DFT results

| formula | space group | system | method | remark | result | experiment |
|---|---|---|---|---|---|---|
| SeTe | C2/m, no. 12 | biaxial ε∥ = -2%, (001) plane | r2SCAN+rVV10 | - | density of states N(E) averaged over approximately EF ± 0.2 eV 0.248 states/eV per atom; ⟨vF⟩ 8.168 10⁵ m/s | - |
| NbCu2Al | P4/mmm | - | PET-OMat-S (machine-learned potential) | - | bulk elastic modulus 147 GPa | - |
| Fe3Cu | P4/mmm | on the lattice of Fe3Ir | WC | - | density of states N(E) averaged over approximately EF ± 0.2 eV 0.798 states/eV per atom; ⟨vF⟩ 2.457 10⁵ m/s; spin polarization near the Fermi level -39.38 %; maximum spin magnetic moment on a single atom 2.606 Bohr magnetons | - |
| SrCaRu2O6 | C2/m, no. 12 | - | DFT-r2SCAN | - | enthalpy of formation -1.98 eV per atom | - |
| RbHg4Bi3 | P4/mmm, no. 123 | - | SevenNet-l3i5 (machine-learned potential) | - | enthalpy of formation -0.10 eV per atom | - |
| MgCd2Hg2Se5 | I-4m2, no. 119 | - | B3PW91 | - | theoretical band-gap energy 1.18 eV | - |
| C14H20CuF12N2O2 | P2/c, no. 13 | at p = 1.5 GPa | LDA+U | - | V/N 7.9 Å³/atom | C14H20CuF12N2O2 (P2/c) at ambient pressure: volume 10.31 Å³/atom (295 K, diffraction) |
| NiSnPd3Al | P-6m2, no. 187 | - | DFT-PBEsol | - | density of states N(E) averaged over approximately EF ± 0.2 eV 0.446 states/eV per atom | - |
| CaZn2O3 | P3m1, no. 156 | - | DFT-PBEsol | - | electron band mass 0.23 m_e | - |
| MoW6Al | P4/mmm | - | DFT-PBEsol | - | theoretical band-gap energy 0.00 eV | - |
| Co4PdMn | Cm, no. 8 | - | DFT-HSE06 | doubtful: it includes the strain energy of another functional's geometry | enthalpy of formation -0.01 eV per atom | - |
| Hf5S6Te4 | P3m1, no. 156 | - | vdW-DF-cx | - | density of states N(E) averaged over approximately EF ± 0.4 eV 0.258 states/eV per atom | - |
| BaPd2O4 | P2_1/m, no. 11 | - | MACE-MPA-0 (machine-learned potential) | - | enthalpy of formation -1.14 eV per atom | - |
| BaCaCuZn4Ge3 | P-4m2 | +3% biaxial strain in the (001) plane, other dimensions held | DFT-HSE06 | - | density of states N(E) averaged over approximately EF ± 0.4 eV 0.287 states/eV per atom; elastic strain energy 13.35 meV atom⁻¹; average in-plane stress (tensile positive) 3.206 GPa | - |
| ditellurium iodide | C2/m, no. 12 | - | rev-vdW-DF2 | - | V/N 38.0 Å³/atom | Te2I (Pnma): volume 35.98 Å³/atom (diffraction) |
| Ge2N2O | Cmc21 | - | DFT-PBEsol | - | static εr 7.6 | - |
| VSn | P6/mmm | -2% biaxial strain in the (10-10) plane | SevenNet-l3i5 (machine-learned potential) | - | V/N 19.5 Å³/atom | - |
| AgCd2InS4 | Cm, no. 8 | - | HSE12 | - | theoretical minimum direct energy gap 1.615 eV; median energy of optical transitions 7.032 eV | - |
| indium(III) fluoride | R-3c, no. 167 | - | DFT-PBEsol | doubtful | unit-cell parameter a 5.345 Å; lattice parameter c 14.56 Å | a = 5.419, c = 14.43 Å (VF3 type) |
| Sn8Se5STe2 | F222, no. 22 | - | PET-MAD-S 1.6 (machine-learned potential) | - | V/N 28.4 Å³/atom | - |
| Ruddlesden-Popper Ba2ZrO4 | I4/mmm | - | SevenNet-l3i5 (machine-learned potential) | - | V/N 17.5 Å³/atom | volume 17.16 Å³/atom (diffraction) |
| Y3Pd2Al7 | R-3m, no. 166 | +1% [0001] uniaxial strain | DFT-r2SCAN | - | density of states N(E) averaged over approximately EF ± 0.4 eV 0.443 states/eV per atom; elastic strain energy 0.957 meV atom⁻¹; uniaxial stress (tension positive) 1.724 GPa | - |
| Mo5V3 | Cmmm, no. 65 | - | DFT (LDA) | - | density of states N(E) averaged over approximately EF ± 0.2 eV 0.537 states/eV per atom | - |
| Ti3Sn | Cmcm, no. 63 | +3.38% [100]/[010] shear strain | DFT-r2SCAN | - | mean NN distance 2.813 Å; min. Sn–1NN distance 2.857 Å; longest Sn–X distance (X = first-shell neighbor) 3.097 Å | - |